PET-OMAD-S (machine-learned potential) gives Ag2AsPN4 (space group I-4) a cell volume per atom of 12 Å^3/atom.
r2SCAN predicts that bixbyite In2O3 (space group Ia-3) (+1.5% biaxial strain parallel to (111)) has a cell volume per atom of 13 Å^3/atom. When unstrained In2O3 (Ia-3) is measured, the volume is 12.94 Å³/atom (diffraction).
r2SCAN predicts that CsZn4P2As (space group P4/mmm) has a directionally averaged hole effective mass (harmonic mean) of 0.334 m_e.
PBEsol gives ordered NbAs0.25P0.75 (space group Pmm2) (-1.5% biaxial strain parallel to (001)) a lowest Γ-point phonon frequency excluding acoustic modes (imaginary reported as negative) of 84.39 cm⁻¹.
PBEsol predicts that Be2SSe (space group P-4m2) (at 2 GPa) has a lowest Γ-point phonon frequency excluding acoustic modes (imaginary reported as negative) of 178.3 cm⁻¹, a lattice thermal conductivity at 300 K, averaged over x, y and z of 100.4 W/m-K, an in-plane (⊥ c) lattice thermal conductivity at 300 K of 113.4 W/m-K, a c-axis lattice thermal conductivity at 300 K of 74.47 W/m-K and a lattice thermal conductivity (κxx + κyy + κzz)/3 at 300 K with one isotope per element of 141.2 W/m-K.
LDA gives intermetallic Au3ZnAl2 (space group P4/mmm) an E_form of -0.3 eV atom⁻¹.
r2SCAN gives CuInAl3GaSe8 (space group R3m) a lowest Γ-point phonon frequency excluding acoustic modes (imaginary reported as negative) of 71.02 cm⁻¹.
r2SCAN predicts that Rb4I3BrF4 (space group Amm2) (+1% [001] uniaxial strain) (remark: without LO-TO splitting) has a highest phonon wavenumber at q = 0 (without LO–TO splitting) of 258 cm⁻¹.
HSE06 gives Y2Sc4In2PN (space group I4/mmm) (remark: doubtful: the cell and its end members may not have kept one structure) a ΔE_mix vs. P4/mmm YSc2InN and P4/mmm YSc2InP of -6.703 meV per atom.
PBEsol predicts that zirconium telluride (ZrTe2) (space group P21/m) has a cell volume per atom of 28 Å^3/atom.
HSE06 gives Na2AgAsSe4 (space group I-4) (lattice fixed to that of Na2AgAsS4) a theoretical direct band gap of 1.205 eV.
HSE06 predicts that intermetallic YHfIr2Al (space group I-4m2) has a density of states N(E) averaged over approximately EF ± 0.2 eV of 0.537 states/eV per atom.